Computed values

We ran CHGNet 0.3.0 (machine-learned potential) on ordered Al<sub>0.5</sub>In<sub>0.5</sub>Bi<sub>2</sub>Se<sub>4</sub> (P2/m) (under uniaxial strain of -2% in the [100] direction) and found that its volume is 27 Å³/atom. When Ni12AlAs3 (P4/mmm) is calculated with HSE06 hybrid DFT, the volume is 11 Å³/atom. When Si<sub>2</sub>CN<sub>4</sub> (Aea2) is calculated with DFT (PBEsol), the volume is 13 Å³/atom. When intermetallic Sc<sub>4</sub>PtNi<sub>2</sub>Al (R-3m) is calculated with r2SCAN meta-GGA, the volume is 17 Å³/atom. When tantalum phosphide (TaP) (P-62m) is calculated with DFT (PBEsol), the volume is 18 Å³/atom. When ReW<sub>2</sub>SSe<sub>5</sub> (Cm) is calculated with r2SCAN+D3(BJ), the volume is 20 Å³/atom. When Pb<sub>6</sub>SSe<sub>4</sub>Te (P3m1) ((0001)-plane biaxial strain: +2.4%) is calculated with DFT (PBEsol), the volume is 29 Å³/atom. When CoSnO3 (R-3) (-3% uniaxial strain along [0001]) is calculated with PET-OMat-S (machine-learned potential), the volume is 12 Å³/atom. We ran r2SCAN meta-GGA on intermetallic Ta<sub>2</sub>IrAl<sub>5</sub> (C2/m) (under uniaxial strain of +2.4% in the [010] direction) and found that its volume is 16 Å³/atom. We ran PET-OMat-S (machine-learned potential) on intermetallic VCo (Pm-3m) (under uniaxial strain of +1.5% in the [111] direction) and found that its volume is 12 Å³/atom. We ran PET-OMAD-S (machine-learned potential) on epsilon-Ti2N (P42/mnm) (-2.4% biaxial strain in the (100) plane) and found that its volume is 12 Å³/atom. Experiment gives unstrained Ti2N (P42/mnm) a volume of 12.37 Å³/atom (diffraction). When Zr2Co3Ni (R-3m) is calculated with rVV10, the volume is 14 Å³/atom. When magnesium copper palladium germanide (Mg<sub>4</sub>CuPdGe<sub>2</sub>) (P-6m2) is calculated with DFT (PBEsol), the volume is 18 Å³/atom. When ordered Hg<sub>0.5</sub>Mg<sub>0.5</sub>Se (R3m) is calculated with PET-OMat-S (machine-learned potential), the volume is 29 Å³/atom. When GeHfO<sub>4</sub> (Amm2) is calculated with MACE-MPA-0 (machine-learned potential), the volume is 23 Å³/atom. Experimentally, GeHfO4 (I41/a) has a volume of 10.34 Å³/atom (diffraction). When ordered AlP<sub>0.8</sub>Sb<sub>0.2</sub> (R3m) (under uniaxial strain of -0.75% in the [0001] direction) is calculated with DFT (PBEsol), the volume is 22 Å³/atom. We ran r2SCAN meta-GGA on Re3Ir (Pm-3m) and found that its volume is 15 Å³/atom. When intermetallic Mg<sub>4</sub>La<sub>2</sub>AuAg (Amm2) ((010)-plane biaxial strain: +2.4%) is calculated with r2SCAN meta-GGA, the volume is 25 Å³/atom. We ran DFT (PBEsol) on tetragonal V<sub>2</sub>ZnO<sub>4</sub> and found that its volume is 10 Å³/atom. Experimentally, V2ZnO4 (Fd-3m) has a volume of 10.62 Å³/atom (diffraction). When intermetallic RhSn<sub>2</sub> (Fm-3m) is calculated with DFT-LDA, the volume is 21 Å³/atom. Experiment gives RhSn2 (I4/mcm) a volume of 19.37 Å³/atom (diffraction). We ran r2SCAN meta-GGA on PbHgAg<sub>2</sub>S<sub>2</sub>Te<sub>2</sub> (C2) (under uniaxial strain of +1% in the [010] direction) and found that its volume is 30 Å³/atom. When Ca3SiO (Pnma) (-0.75% uniaxial strain along [100]) is calculated with DFT (PBEsol), the volume is 20 Å³/atom. In the lab, unstrained Ca3SiO (Pnma) shows a volume of 20.98 Å³/atom (diffraction). We ran AM05 on epsilon-Fe2N-type W<sub>2</sub>C ((11-20)-plane biaxial strain: +2%) and found that its volume is 13 Å³/atom. When intermetallic MgLa<sub>2</sub> (I4/mmm) is calculated with r2SCAN meta-GGA, the volume is 33 Å³/atom. We ran r2SCAN meta-GGA on indium gallium sulfide (InGaS<sub>3</sub>) (P6<sub>1</sub>) ((0001)-plane biaxial strain: -2%) and found that its volume is 23 Å³/atom. When ordered Mg<sub>0.4</sub>Zn<sub>0.6</sub>Se<sub>0.6</sub>Te<sub>0.4</sub> (R3m) (under 1 GPa pressure) is calculated with DFT (PBEsol), the volume is 26 Å³/atom. When Al4As3Sb (P-4m2) is calculated with MACE-MPA-0+D3(BJ) (machine-learned potential), the volume is 24 Å³/atom. When ordered AlAs<sub>0.4</sub>Sb<sub>0.6</sub> (R-3m) is calculated with PET-OMat-S (machine-learned potential), the volume is 22 Å³/atom. When W4Ru2CoCu (Amm2) (+1% uniaxial strain along [001]) is calculated with MACE-MPA-0 (machine-learned potential), the volume is 14 Å³/atom. When C3H3BrN2S3 (P21/m) (-1% biaxial strain in the (001) plane) is calculated with rVV10, the volume is 16 Å³/atom. When ordered In<sub>0.25</sub>Ga<sub>0.75</sub>Sb<sub>0.75</sub>As<sub>0.25</sub> (R3m) is calculated with DFT (PBEsol), the volume is 28 Å³/atom. We ran DFT (PBEsol) on intermetallic Fe<sub>4</sub>Ni<sub>2</sub>GaPb (P-4m2) and found that its volume is 13 Å³/atom.